Computed values

trigonal YSc<sub>2</sub>N<sub>3</sub> (P-3m1, #164) by PBEsol => lowest optical phonon frequency at Γ (imaginary shown as negative) 152.7 cm-1
tetragonal Ru<sub>2</sub>LaGe<sub>2</sub> (I4/mmm, #139), biaxially strained by +2% in the (110) plane by MACE-MPA-0 (machine-learned potential) => cell volume per atom 19.9 Å3/atom
Mg3Mn9O16 (C2) by PBE+U => max. atomic spin moment m<sub>s</sub> 4.550 μB
hexagonal ordered Hg<sub>0.5</sub>Zn<sub>0.5</sub>Se (P6<sub>3</sub>mc, #186) by Stillinger-Weber (force field) (remark: without LO-TO splitting) => top zone-centre optical mode 317 cm-1
BiAlO3 (R3m) by PBEsol (remark: doubtful: it includes the strain energy of another functional's geometry) => ΔE<sub>f</sub> -2.21 eV atom⁻¹
rhombohedral ordered Mg<sub>0.5</sub>Cd<sub>0.5</sub>SnO<sub>3</sub> (R3, #146), +1.5% [0001] uniaxial strain by PBEsol => hole effective mass m<sub>h</sub>* harmonically averaged over directions 2.160 mₑ, E<sub>strain</sub> 1.137 meV atom⁻¹, σ<sub>uniaxial</sub> (tensile > 0) 2.267 GPa
rock-salt germanium(II) sulfide by LDA => cell volume per atom 18.7 Å3/atom; vs experiment: GeS (Pnma): volume = 20.54 Å³/atom (diffraction)
SrSnO2 (Cmc21) by rVV10 => cell volume per atom 17.6 Å3/atom
WTe2, sheet, +1.6% uniaxial strain in its plane, at right angles to a shortest lattice vector, other dimensions held by HSE06@PBE => ionization potential (IP) 4.79 eV
low quartz (silicon dioxide), P = 8 GPa by non-SCC DFTB (tight binding) => cell volume per atom 10.4 Å3/atom; vs experiment: SiO2 (P3221) at ambient pressure: volume = 12.56 Å³/atom (298 K, diffraction)
orthorhombic Al<sub>2</sub>CuAg (Pmm2, #25), +4.5% strain along [001], no Poisson relaxation by EAM (force field) (remark: doubtful: it relaxed to a cell whose proportions differ from the given one's by over 8%) => E<sub>strain</sub> 16.13 meV atom⁻¹, σ<sub>uniaxial</sub> (tensile > 0) 6.694 GPa
trigonal SnMgAu<sub>2</sub>La<sub>2</sub> (P3m1, #156) by SCAN => ΔE<sub>f</sub> -0.90 eV atom⁻¹